First-principles data

crystal, symmetry, system, functional, remark, result, expt.
SnSi4C5, I-4m2, -, vdW-DF-C09, -, volume 11.6 Å³/atom, -
scandium aluminum nitride (ScAlN2), P4/mmm, -1.6% biaxial strain parallel to (110), LDA, -, lowest optical phonon at the zone centre (negative if imaginary) 155.2 cm⁻¹, -
magnesium cadmium zinc selenide (MgCdZn8Se10), P3m1, -1.5% biaxial strain parallel to (10-10), PET-OMAD-S (machine-learned potential), -, "energy relative to the unstrained cell 3.407 meV/atom; mean in-plane stress, positive in tension -1.565 GPa", -
hafnium zirconium nickel silicide (Hf2ZrNiSi4), Pm, uniaxial [010] strain of -1%, MACE-MPA-0 (machine-learned potential), -, volume 16.2 Å³/atom, -
TiWRu2 intermetallic, P4/mmm, -, PET-OMat-S (machine-learned potential), without LO-TO splitting, highest zone-center phonon 269 cm-1, -
PdAu4Cu3Sn4, C2/m, -, PET-OMAD-S (machine-learned potential), -, formation energy -0.18 eV/atom, -
titanium sulfide (TiS2), -, two-dimensional structure, PBEsol, without LO-TO splitting, highest zone-center phonon 386 cm-1, -
SrFe9Si5, P63/mmc, -, PBE, -, magnetic moment 0.93 μB/atom, -
In2Al2N3P, Pmm2, +3% uniaxial strain along [100], LDA, -, "density of states within about 0.2 eV of the Fermi level 0.060 states/eV per atom; energy relative to the unstrained cell 5.914 meV/atom; uniaxial stress, positive in tension 4.265 GPa", -
Ta3WSi2, C2, -, r2SCAN, -, volume 15.6 Å³/atom, -
HfSnS2Se2, C2, -, PET-OMat-S (machine-learned potential), -, bulk modulus 9 GPa, -
indium scandium aluminum nitride (In2ScAlN4), Cm, uniaxial [100] strain of -2%, PBE, -, electron effective mass 0.19 m_e, -
Cu6SbSn, P4/mmm, -, SevenNet-l3i5 (machine-learned potential), -, volume 14.6 Å³/atom, -
MoCoNi2 intermetallic, Pmmm, -, rev-vdW-DF2, not the ground state, density of states within about 0.4 eV of the Fermi level 1.328 states/eV per atom; largest spin moment on one atom 0.697 μB, -
lead titanium tin oxide (Pb2TiSnO6), Pmm2, -0.75% biaxial strain parallel to (001), LDA, -, calculated smallest direct gap 1.948 eV, -
alpha-Si3N4, P31c, +0.75% biaxial strain parallel to (0001), PBE, -, strain normal to the (0001) plane -0.396 %, -
Sn3SSe2, P-3m1, fixed Pb3SSe2 cell, LDA (VWN), -, calculated band gap 0.00 eV, -
FeCr2S2Se2, C2/m, -, PBE, -, magnetic moment 0.29 μB/atom, -
bcc W, -, -, PW91, -, volume 16.2 Å³/atom, "volume = 15.85 Å³/atom (298 K, diffraction)"
rock-salt KF, -, -, LDA, -, density 2.823 g/cm³; mean distance to the nearest neighbour 2.576 Å; lattice constant a 5.151 Å; mean distance from the K site to its 6 nearest neighbours 2.576 Å, "density = 2.49 g/cm³ (initial density of shock specimen), a = 5.34 Å (rock-salt, powder X-ray diffraction)"
Cd2Bi intermetallic, P6/mmm, -, RPBE+SOC, -, mean Fermi velocity 6.892 10⁵ m/s, -
barium hafnium titanium oxide (Ba3HfTi2O9), Pmm2, uniaxial [010] strain of +0.8%, SevenNet-0 (machine-learned potential), -, "energy relative to the unstrained cell 0.579 meV/atom; uniaxial stress, positive in tension 1.646 GPa", -
Fe2SiP, Pmc21, nonmagnetic calculation, r2SCAN, -, density of states within about 0.2 eV of the Fermi level 0.511 states/eV per atom, -
SrPbBiTaO6, Amm2, Amm2 order with 100% unlike pairs, HSE06, -, calculated band gap 2.18 eV, -